Simulation summary

Crystal & Space group & System & Theory & Result & experiment \\
\hline
PtGeO$_2$ & No. 166 & - & LDA & electronic density of states near the Fermi level (within about 0.2 eV) 0.523 states/eV per atom; mean magnitude of the group velocity on the Fermi surface 3.579 10⁵ m/s & - \\
AlB2-type TaB$_2$ & - & - & PET-OMat-S (machine-learned potential) & elastic modulus C$_{44}$ 223.7 GPa; ν$_{VRH}$ 0.221; v$_L$ (polycrystal) 6.781 km s⁻¹; isotropic aggregate V$_S$ 4.058 km s⁻¹; Debye temperature from elastic wave velocities 637.7 K & Debye temperature = 545 K \\
RuZr$_2$C & No. 194 & - & AM05 & cell volume per atom 15.2 Å3/atom & - \\
Mg$_2$Si & No. 225 & biaxially strained by -1% in the (110) plane & PET-OMAD-S (machine-learned potential) & cell volume per atom 20.7 Å3/atom & unstrained Mg2Si (Fm-3m): volume = 21.22 Å³/atom (diffraction) \\
LaNaO$_2$ & No. 166 & - & PBEsol & cell volume per atom 15.9 Å3/atom & - \\
alpha-BeSO$_4$ & - & biaxially strained by -2% in the (001) plane & PBEsol & elastic modulus C$_{33}$ 104.3 GPa; elastic modulus C$_{44}$ 37.68 GPa; strain energy per atom 1.741 meV per atom; average in-plane stress (σ$_{xx}$ + σ$_{yy}$)/2 (tensile > 0) -0.942 GPa; ν$_{VRH}$ 0.130; v$_L$ (polycrystal) 5.679 km s⁻¹ & - \\
rock-salt ScBi & Fm-3m & - & PBEsol & formation energy per atom -0.73 eV atom⁻¹ & - \\
SnInAu & No. 129 & - & SevenNet-0 (machine-learned potential) & cell volume per atom 25.6 Å3/atom & - \\